Computed values

Task: estimate the LDA result for Pt₃Th [#221].
Answer: calculated band gap 0.00 eV

Task: estimate the GGA-PBE result for Hf₃N₆Nb₂Ti [#12] (+3% strain along [001], no Poisson relaxation).
Answer: calculated band gap 0.00 eV

Q: What does HSE06@PBE give for ordered Ga₀.₈Al₀.₂N [#8]?
A: The calculated band gap is 3.20 eV.
In experiments on Ga0.8Al0.2N (alloy, P63mc), the band gap is 3.81 eV (film, photoluminescence peak).

Task: estimate the HSE06@PBE result for Sn2GeSiO8 [C2] (-0.75% biaxial strain in the (100) plane).
Answer: calculated band gap 4.42 eV

Task: estimate the r²SCAN+rVV10 result for AgNiSbCl [R3m].
Answer: calculated band gap 0.00 eV

Task: estimate the r²SCAN0 result for InN₆Sc₅ [#65] (+1.5% isotropic strain within the (100) plane).
Answer: calculated band gap 2.48 eV

Task: estimate the r²SCAN result for MoSi₆VZr [#3] (+1.6% isotropic strain within the (001) plane).
Answer: calculated band gap 0.00 eV

Q: What does GGA-PBEsol give for In6GaAlN8 [P3m1] (-1.5% uniaxial strain along [0001])?
A: The calculated band gap is 0.39 eV.

Q: What does r²SCAN give for C₃Si₂Zr [#156]?
A: The calculated band gap is 0.33 eV.

Q: What does LDA give for GaInO₆Y₂ [#187]?
A: The calculated band gap is 2.34 eV.

Q: What does HSE06@PBE give for 3R-MoSe₂ [#160] (-1% isotropic strain within the (0001) plane)?
A: The calculated band gap is 1.19 eV.
As measured, MoSe2 (3-layer polytype, R3m) has an optical gap of 1.51 eV (nanostructure, 2 layers, photoluminescence).

Task: estimate the GGA-PBEsol result for Ir₃O₈W [#148] (biaxially strained by +2.4% in the (0001) plane, cell otherwise fixed).
Answer: calculated band gap 0.00 eV

Task: estimate the HSE06@PBE result for GeMg₃O₄ [#8].
Answer: calculated band gap 2.99 eV

Task: estimate the PBE0@PBE result for Zr2GeSiO8 [P-4m2] (+3% biaxial strain in the (100) plane).
Answer: calculated band gap 6.95 eV

Q: What does PBE+U give for HgMnTe₂ [#8]?
A: The calculated band gap is 0.22 eV.

Task: estimate the HSE06@PBE result for AlIn₅P₆ [#115] (+1.2% uniaxial strain parallel to [001]).
Answer: calculated band gap 1.38 eV

Task: estimate the GGA-PBE result for Cu₂H₂OS [#6] (+0.8% isotropic strain within the (001) plane).
Answer: calculated band gap 0.00 eV

Q: What does HSEsol give for GaInO₆Sc₂ [#187] (under 6 GPa pressure)?
A: The calculated band gap is 4.12 eV.

Q: What does LAK give for InCu3O2 [Cmme]?
A: The calculated band gap is 0.00 eV.

Q: What does LDA give for a two-dimensional (2D) nanosheet of Br₄Cr₄OS₃ (under an in-plane biaxial strain of +1%)?
A: The calculated band gap is 0.21 eV.

Task: estimate the GGA-PBE result for AlGaO₃ [#8] (+0.8% isotropic strain within the (001) plane).
Answer: calculated band gap 2.91 eV
In the lab, AlGaO3 (alloy, R-3c) shows a band gap of 6.45 eV (film, XPS energy-loss onset).

Task: estimate the LDA result for Ti3Co3Ge2Si [P-62m] (+1% biaxial strain in the (0001) plane, other dimensions held).
Answer: calculated band gap 0.00 eV

Q: What does GGA-PBEsol give for ordered Sn₀.₁₂₅Si₀.₈₇₅ [#38] (remark: doubtful: the gap is so narrow that the bands may be crossed or inverted)?
A: The calculated band gap is 0.09 eV.

Task: estimate the HSE06 result for 15R-SZn [#160].
Answer: calculated band gap 3.49 eV
Experimentally, SZn (phase not stated) has a band gap of 3.68 eV (300 K, direct).